First-principles data

Within HSE06+D3(BJ), SeS2 (space group C2) (+1.5% uniaxial strain along [010]) is found to have a calculated min. direct gap of 2.818 eV. Within evGW@r2SCAN, KIrS2 (space group R3m) (-1.5% uniaxial strain along [0001]) is found to have a calculated min. direct gap of 2.443 eV. Within GW (G0W0 from r2SCAN), Li5AlO4 (space group P2/m) is found to have a calculated min. direct gap of 8.037 eV. Within HSE06 hybrid DFT, MgZnO2 (space group Pmmn) is found to have a calculated min. direct gap of 4.745 eV. As measured, MgZnO2 (alloy, P63mc) has a band gap of 4.5 eV (film).